DFT results

[SCAN] CoPd (Pmm2), no spin: density of electronic states g(E) within roughly 0.2 eV on either side of the Fermi level = 2.653 states/eV per atom
[PET-OMAD-S (machine-learned potential)] wurtzite Si0.5Ge0.5, -1.2% uniaxial deformation along [11-20]: strain energy Es = 1.297 meV atom⁻¹, longitudinal stress in uniaxial tension (+) or compression (−) = -1.605 GPa
[DFT-PBE] Ca2BiNbO6 (P4/mmm) (remark: without LO-TO splitting): ω_max(Γ) = 723 cm^-1
[DFT-PBEsol] CuAu-ordered GaP0.5As0.5, keeping the Al2PAs lattice: elastic stiffness c33 = 116.0 GPa, elastic stiffness c44 = 59.46 GPa, Poisson's ratio (Hill) = 0.230, longitudinal sound speed in the polycrystalline material = 5.358 km s⁻¹, polycrystalline transverse sound velocity = 3.174 km s⁻¹, Debye temperature from elastic constants = 375.5 K
[GFN1-xTB (tight binding)] Al1 Ga6 P7 (R3m), +1% uniaxial deformation along [11-20]: strain energy Es = 0.696 meV atom⁻¹, longitudinal stress in uniaxial tension (+) or compression (−) = 0.995 GPa
[DFT-r2SCAN] LaHfNO2 (I212121): theoretical energy gap = 2.87 eV; vs measured: LaHfNO2 (Pnma): band gap = 3.35 eV
[DFT-HSE06] O3 S1 Sn2 (R-3m): theoretical energy gap = 3.12 eV
[DFT-PBEsol] Mo1 Si1 Zr1 (P-62m): mean atomic volume = 16.4 Å3/atom
[MACE-MPA-0 (machine-learned potential)] ordered Ga0.5Al0.5P (P-4m2) (remark: without LO-TO splitting): ω_max(Γ) = 416 cm^-1
[MACE-MPA-0 (machine-learned potential)] Au1 Ni1 Sn8 (C222): shear modulus (VRH average) = 13.43 GPa, Young's modulus (Voigt–Reuss–Hill average) = 37.17 GPa
[DFT-PBEsol] Co1 Ge4 Ni3 (R3): N(EF) = 0.588 states/eV per atom
[DFT (LDA)] Ge2 Hf1 O5 Zn1 (P3m1): mean atomic volume = 13.7 Å3/atom
[HSE06@PBE] InAlN2 (Cm), +1.6% biaxial strain in the (001) plane: theoretical energy gap = 2.19 eV; vs measured: Al0.5In0.5N (alloy, wurtzite, P63mc): optical gap = 2.56 eV (film, sputtered on sapphire, degenerate n-type 10^20-10^21 cm-3, Burstein-Moss shifted)
[DFT-PBEsol] ordered Sn0.5Si0.5O2 (P21): shortest O–neighbor distance in the first coordination shell = 1.614 Å, maximum first-shell bond length around oxygen = 1.642 Å
[HSE03] Sb1 Sc1 Se1 Te2, 2D form (remark: doubtful): electron affinity = 3.49 eV
[PET-MAD-S 1.6 (machine-learned potential)] Sn2C5Si (P3m1): lowest zone-center optical phonon frequency (negative if imaginary) = 73.37 cm^-1
[DFT-PBEsol] Co1 Fe1 Ru1 Si1 (F-43m): lowest zone-center optical phonon frequency (negative if imaginary) = 235.7 cm^-1
[DFT-PBEsol] CsCl-type ScAl, under biaxial strain of +1.2% in the (001) plane: density of electronic states g(E) within roughly 0.2 eV on either side of the Fermi level = 0.412 states/eV per atom, mean Fermi velocity ⟨vF⟩ = 4.478 10⁵ m/s, strain energy Es = 1.054 meV atom⁻¹, mean in-plane stress (negative in compression) = 0.766 GPa
[SCAN] N2 O3 Ti3 (Cmc21): hole effective mass (harmonic mean over directions) = 1.717 m_e
[DFT-PBE] Ce1 H6 La1 (R-3m), ε_biax = +3% in the (11-20) plane, all other strains zero: net magnetization = 0.13 Bohr magnetons per atom
[DFT-PBE] ordered Ge0.25Si0.75 (P3m1): theoretical lowest direct bandgap = 0.671 eV
[RPBE] Mo1 S4 Se2 W2, 2D form, isotropic in-plane strain of +2% (remark: doubtful): VBM depth below vacuum = 5.71 eV
[MACE-MPA-0 (machine-learned potential)] Hf3ZrN4 (C2/m): lowest zone-center optical phonon frequency (negative if imaginary) = 88.65 cm^-1
[HSE06@PBE] K1 La1 Te2 (R-3m), +3% [1-100] uniaxial strain, lateral dimensions fixed: theoretical lowest direct bandgap = 2.922 eV